DFT results

According to GGA-PBEsol, wurtzite CdS (P63mc) (+2.25% shear strain between [0001] and [1-100]) (remark: without LO-TO splitting) has a highest Γ-point phonon frequency of 295 1/cm. Measurements on CdS (F-43m) find a highest zone-centre phonon of 246 cm⁻¹ (film, 4.1 nm, 100 K, in situ resonant Raman). According to GGA-PBEsol, LiCNS (P6₃mc) (remark: without LO-TO splitting) has a highest Γ-point phonon frequency of 2219 1/cm. At the DFT-LDA level, GeBiInSe4 (I-4m2) (remark: without LO-TO splitting) shows a highest Γ-point phonon frequency of 150 1/cm. According to PET-MAD-S 1.6 (machine-learned potential), GaP (remark: without LO-TO splitting) has a highest Γ-point phonon frequency of 349 1/cm. Measurements on it find a highest zone-centre phonon of 367 cm⁻¹ (zinc blende, Raman spectroscopy).